First-principles data

compound, space group, system, experimental value, method, remark, result
Hf2S, P63/mmc, "Br substituting for S, 1 in 8", -, MACE-MPA-0 (machine-learned potential), -, ΔE_sub 2.08 eV
cubic SrMgAlTaO6, "F-43m, no. 216", -, -, MACE-MPA-0 (machine-learned potential), -, highest phonon frequency at q = 0 for the cell used in the calculation 869.1 cm^-1
AgO, P42/mmc, under -0.8% of biaxial strain in the (001) plane, -, DFT-r2SCAN, "doubtful: the average over energy may be far from the value at the Fermi level itself, and can even change the other way", density of states within about 0.4 eV of the Fermi energy 0.494 states/eV per atom
trigonal tantalum niobium carbide (Ta2NbC3), "P-3m1, no. 164", "(10-10) slab, film 8.2 angstroms in thickness", -, DFT-PBE, -, density of states within about 0.2 eV of the Fermi energy 0.344 states/eV per atom
Co, Fd-3m, "(001) surface, 7.6 Å film", -, DFT-PBE, -, average nearest-neighbour interatomic distance 2.342 Å; film thickness measured between the outermost atomic centers 6.463 Å; shortest interatomic distance d_min 2.183 Å
rhombohedral yttrium platinum bismuth antimonide (Y2Pt2BiSb), "R3m, no. 160", "(11-20) slab, film 4.7 angstroms in thickness", -, DFT-PBE, -, electron affinity 3.38 eV
triclinic PdPtTe4O10, "P-1, no. 2", "2D form, N = 2 layers", -, DFT-HSE06, -, electron affinity 3.43 eV
rhombohedral ordered AlAs0.5Sb0.5, "R3m, no. 160", "Sn incorporated on the Al sublattice (next to 3 As and 1 Sb), 1-in-16 replacement", -, DFT-PBEsol, -, a 4.221 Å; lattice parameter c 41.02 Å; mean dopant-site bond length (CN = 4) 2.737 Å; relative change in mean atomic volume 1.739 %
triclinic Si10GeCSn8, "P1, no. 1", -, -, DFT-PBE, -, ΔEf 0.21 eV/atom
pyrite-type PtBi2, -, -, -, DFT (LDA), doubtful: it includes the strain energy of another functional's geometry, ΔEf -0.25 eV/atom
orthorhombic Cu2GeSe3, -, -, "Cu2GeSe3 (Cc): volume = 21.48 Å³/atom (293 K, diffraction)", PET-OMat-S (machine-learned potential), -, atomic volume 22.3 Å³/atom
Pt2GeSi, P21/m, "(010) surface, 3.7 Å film", -, DFT-PBEsol, -, density of states within about 0.2 eV of the Fermi energy 0.628 states/eV per atom
trigonal Hf2ZrS5Se, "P3m1, no. 156", -, -, r²SCAN+D3(BJ), -, a 3.660 Å; lattice parameter c 17.72 Å
Re3S4Cl, P-1, -, -, PET-MAD-S 1.6+D3(BJ) (machine-learned potential), -, frequency of the lowest Γ-point optical mode (negative values denote imaginary frequencies) 61.13 cm^-1
SiAl7, P4/mmm, -, -, DFT-PBE, doubtful, density of states within about 0.4 eV of the Fermi energy 0.367 states/eV per atom
1T-NbS2, -, "2D form, N = 3 layers", -, PBE+D3(BJ), -, vacuum work function 5.39 eV
monoclinic ScBiSb2Te6, "Cm, no. 8", "2D form, 1L nanosheet", -, rVV10, doubtful, electron affinity 4.70 eV
β-Cu2HgI4(101) slab, "I-42m, no. 121", film 16.2 angstroms in thickness, "Cu2HgI4 (I-42m): band gap = 1.96 eV (film, optical measurement)", DFT-PBEsol, -, calculated lowest direct bandgap 0.863 eV
trigonal vanadium molybdenum nitride (VMoN2), "P-3m1, no. 164", "neutral H interstitial defect, 36-atom supercell", -, r²SCAN+rVV10, -, density of states within about 0.4 eV of the Fermi energy 0.443 states/eV per atom
ε-Bi2O3(001) slab, -, film 11.2 angstroms in thickness, -, DFT-PBEsol, -, electron affinity 3.93 eV
Ruddlesden–Popper Sr3Ti2O7, -, "neutral Ti vacancy, 24-atom simulation cell, with respect to the elemental phases", -, DFT-r2SCAN, doubtful: it includes the strain energy of another functional's geometry, defect formation enthalpy ΔHf 15.93 eV
delafossite PdCoO2, "R-3m, no. 166", -, -, DFT-PBE, -, density of states within about 0.4 eV of the Fermi energy 0.349 states/eV per atom
monoclinic ordered Ge0.75Si0.25O2, "C2/m, no. 12", -, -, rev-vdW-DF2, -, calculated largest gap near EF 2.235 eV; calculated electronic gap between occupied and empty levels 2.235 eV
cubic ordered Sn0.375Si0.625, "P-43m, no. 215", "neutral antisite Sn on the Si sublattice (next to 1 Si and 3 Sn), 32-atom supercell", -, DFT-PBEsol, -, calculated largest gap near EF 0.353 eV; calculated electronic gap between occupied and empty levels 0.353 eV